Simulation summary

crystal, symmetry, case, theory, remark, result, measured
Cr2 Mg1 O4, I41/amd, "(001) in-plane biaxial strain of +3%, no out-of-plane cell relaxation", GGA-PBEsol, -, hole effective mass (harmonic mean over directions) 2.320 m_e; largest local spin magnetic moment μ_spin 2.740 μ_B; E_strain 22.36 meV atom⁻¹; average of the two in-plane principal stresses (tension taken as positive) 11.45 GPa, "unstrained Cr2 Mg1 O4 (I41/amd): ordered moment 1.94 μB (for Cr, neutron diffraction)"
In1 N3 Sc2, P-3m1, "(0001) in-plane biaxial strain of +1.6%, no out-of-plane cell relaxation", GGA-PBE, -, E_strain 8.236 meV atom⁻¹; average of the two in-plane principal stresses (tension taken as positive) 7.181 GPa, -
CsPbCl2Br perovskite, P4/mmm, ε_biax = -1.2% in the (100) plane, GGA-PBE, -, E_strain 1.944 meV atom⁻¹; average of the two in-plane principal stresses (tension taken as positive) -0.662 GPa, -
Al1 Cu2 Ga1 O4, P-3m1, -, MACE-MPA-0 (machine-learned potential), without LO-TO splitting, ω_max(Γ) 724 cm⁻¹, -
Al2 Cu1 Rh1, P4mm, ε_biax = +1% in the (001) plane, PET-MAD-S 1.6 (machine-learned potential), -, mean atomic volume 14 A^3/atom, -
As2 Ga3 In1 Sb2, Amm2, ε_biax = +4.5% in the (010) plane, r²SCAN, -, a 4.430 angstrom; unit cell dimension b 8.340 angstrom; c lattice constant 12.59 angstrom; ρ_calc 5.121 g/cm³; mean nearest-neighbour distance 2.605 angstrom; shortest Sb–neighbor distance in the first coordination shell 2.633 angstrom, -
NaLiSn4As4, P2/m, -1.6% biaxial strain in the (001) plane, SCAN, -, density of electronic states g(E) within roughly 0.2 eV on either side of the Fermi level 0.254 states/eV per atom, -
Mo1 Ni1 Pt1, Imm2, -, GGA-PBEsol, -, formation energy -0.3 eV atom⁻¹, -
SnGe2Te3, P4/mmm, -, SevenNet-0 (machine-learned potential), -, mean atomic volume 29 A^3/atom, -
Fe3 Mn2 Ni5, P2/m, ε_biax = -1.5% in the (001) plane, GGA-PBE, -, density of electronic states g(E) within roughly 0.2 eV on either side of the Fermi level 0.831 states/eV per atom; spin polarization near the Fermi level -26.33 %; largest local spin magnetic moment μ_spin 3.208 μ_B; E_strain 5.034 meV atom⁻¹; average of the two in-plane principal stresses (tension taken as positive) -3.999 GPa, -
Ga1 Sb2 Sc1, P3m1, at the lattice parameters of AlGaSb2, GGA-PBEsol, -, lowest q = 0 optical phonon frequency ν_opt (minus sign if imaginary) -28.33 cm⁻¹, -
S1 Se1 W1, -, freestanding sheet, r²SCAN, -, calculated bandgap 1.8 eV, -
Mg7 O8 Zn1, Cmmm, uniaxial strain ∥ [100]: -2.25%, DFT-LDA, -, a 5.765 angstrom; unit cell dimension b 11.83 angstrom; c lattice constant 4.196 angstrom; ρ_calc 4.219 g/cm³; mean nearest-neighbour distance 2.060 angstrom; shortest O–neighbor distance in the first coordination shell 2.052 angstrom, -
Mo1 Se1 Te1, R3m, sheared by +6.75% between the [1-100] and [11-20] axes, r2SCAN+rVV10, -, E_strain 18.88 meV atom⁻¹; τ 3.834 GPa, -
Cu7 In3, C2, -, GGA-PBEsol, -, calculated bandgap 0.0 eV, -
Al1 As1 Ga3 N3, P3m1, -, DFT-LDA, -, density of electronic states g(E) within roughly 0.2 eV on either side of the Fermi level 0.107 states/eV per atom, -
K2NiF4-type Sr2RuO4, -, ε_biax = -0.8% in the (001) plane, revPBE, -, density of electronic states g(E) within roughly 0.2 eV on either side of the Fermi level 0.480 states/eV per atom; largest local spin magnetic moment μ_spin 0.014 μ_B, -
As2 Ge2 Te5, P-3m1, "P-3m1-ordered, unlike-pair fraction 43%", DFT-LDA, doubtful: it includes the strain energy of another functional's geometry, ΔE relative to the P-3m1 ordered structure (29% unlike pairs) 4.383 meV atom⁻¹, -
SnGeO4, P21/c, -, GGA-PBE, -, mean atomic volume 11 A^3/atom, -
Ni6GeSi, P4/mmm, -, r²SCAN, doubtful, density of electronic states g(E) within roughly 0.2 eV on either side of the Fermi level 0.494 states/eV per atom, -
GaSe, -, "sheet, +1% uniaxial strain along a shortest lattice vector", GLLB-SC, doubtful, hole effective mass (harmonic mean over directions) 2.689 m_e, -
beta-pyrochlore RbOs2O6, -, uniaxial strain ∥ [001]: -3%, GGA-PBEsol, -, mean atomic volume 14 A^3/atom, "unstrained RbOs2O6 (Fd-3m): volume 14.37 Å³/atom (300 K, diffraction)"
F6 Ga1 Na3, Fm-3m, -, r²SCAN, -, average electron effective mass 0.57 m_e, -
Ge1 O8 Si2 Zr1, I-4, -, GGA-PBEsol, -, calculated bandgap 2.4 eV, -
C1 Ge1 Si6, P3m1, -, GGA-PBE, -, density of electronic states g(E) within roughly 0.2 eV on either side of the Fermi level 0.099 states/eV per atom, -
cinnabar-type HgSe, -, ε_biax = +2.25% in the (0001) plane, HSEsol, -, calculated direct band gap 1.371 eV, unstrained HgSe (F-43m): band gap 0.0 eV (zero-gap material)
BaZrPb2Se7, Imma, at 1.5 GPa, GGA-PBEsol, doubtful: the gap is so narrow that the bands may be crossed or inverted, calculated direct band gap 0.035 eV, -
Al1 Ga3 N4, Pc, -, GGA-PBE, -, mean atomic volume 11 A^3/atom, -
Ga1 In3 Se3 Te1, Pm, -, PET-MAD-S 1.6+D3(BJ) (machine-learned potential), -, formation energy -0.6 eV atom⁻¹, -
Al1 Bi2 O6 Sc1, R3, -, GGA-PBEsol, -, average electron effective mass 0.56 m_e, -
B6 La1, Pm-3m, -, DFT-LDA, -, density of electronic states g(E) within roughly 0.2 eV on either side of the Fermi level 0.117 states/eV per atom; Hill-averaged shear modulus G_H 138.7 GPa; polycrystalline Young's modulus (Hill) 332.9 GPa; stiffness matrix element C11 500.2 GPa; stiffness matrix element C12 27.79 GPa; stiffness matrix element C44 95.61 GPa, "Young's modulus 479 GPa (CaB6 type), C11 474 GPa (single crystal, 200 K, ultrasonic), C12 18 GPa (single crystal, 200 K, ultrasonic), C44 84 GPa (single crystal, 200 K, ultrasonic)"
Be1 Hg2 Mg1 S4, P3m1, -, GLLB-SC, -, calculated direct band gap 1.080 eV, -